DFT results

Within r2SCAN+rVV10, K2AgZnBr5 (space group Cmc21) is found to have a field gradient Vzz (Ag) of 4.04 ×10²¹ V/m², a field gradient's asymmetry (Ag) of 0.24, a field gradient Vzz (Zn) of -1.55 ×10²¹ V/m², a field gradient's asymmetry (Zn) of 0.29, a quadrupole coupling size (Zn) of 4.56 MHz and a highest NQR line (Zn) of 1.35 MHz.
BaSeS3 (space group P21/m) was studied in r2SCAN+rVV10, where its elastic constant (C44) equals 5.7 GPa, its elastic constant (C55) equals 10.1 GPa, its elastic constant (C66) equals 10.6 GPa, its elastic constant (C15) equals 4.6 GPa, its elastic constant (C25) equals 5.6 GPa and its elastic constant (C35) equals 5.6 GPa.
Within DFT-r2SCAN, HfZnGa2 (space group P4/mmm) is found to have an elastic constant (C11) of 209 GPa, an elastic constant (C12) of 64.9 GPa, an elastic constant (C13) of 67.1 GPa, an elastic constant (C33) of 227 GPa, an elastic constant (C44) of 65.8 GPa and an elastic constant (C66) of 78.6 GPa.
Within DFT-r2SCAN, ScNbGaC (space group P-6m2) is found to have a states at the Fermi level per eV per atom of its element (Sc 3d) of 0.34, a states at the Fermi level per eV per atom of its element (Nb 4d) of 0.53, a states at the Fermi level per eV per atom of its element (Ga 4s) of 0.029, a states at the Fermi level per eV per atom of its element (Ga 4p) of 0.22 and a states at the Fermi level per eV per atom of its element (C 2p) of 0.082.
SrHf2Pt2 (space group I4/mmm) was studied in DFT-r2SCAN, where its width of hyperbolic range equals 0.00 eV and its mean interband ε2 from 800 to 2500 nm equals 28.
Within DFT-r2SCAN, Ti4CrIn3 (space group P4/mmm) is found to have an electrons per atom (filled shells, In 5p) of 2.5 and a band centre from the Fermi level (filled shells, In 5p) of -3.10 eV.
Mn(N2H4)(SO4) (space group Pccn) was studied in DFT-r2SCAN, where its elastic constant (C44) equals 22.4 GPa, its elastic constant (C55) equals 26.7 GPa and its elastic constant (C66) equals 28.9 GPa.
Within r2SCAN+rVV10, Cu3PTe4 (space group Pmn21) is found to have a mean Bader charge (Cu) of 0.19 e, a mean Bader charge (P) of -0.22 e and a mean Bader charge (Te) of -0.09 e.
Within DFT-r2SCAN, TiV3Al2 (space group P4/nmm) is found to have a volume of 15 Å³ per atom.
Within DFT-HSE06, Gd2MoO6 (space group I41/acd) is found to have a calculated least direct gap of 3.87 eV. In the lab, Gd2MoO6 (C2/c) shows a band gap of 3.28 eV (powder, absorption edge from reflection spectrum).
La3BiO (space group Pm-3m) was studied in r2SCAN+rVV10, where its interband ε2 (3 eV) equals 9.4 and its interband ε2 (5 eV) equals 7.8.
Within r2SCAN+rVV10, Ca4Te3S (space group P2/c) is found to have an elastic constant (C44) of 36.7 GPa, an elastic constant (C55) of 37.3 GPa, an elastic constant (C66) of 30.4 GPa, an elastic constant (C15) of -9.7 GPa, an elastic constant (C25) of 9.2 GPa and an elastic constant (C35) of 0.1 GPa.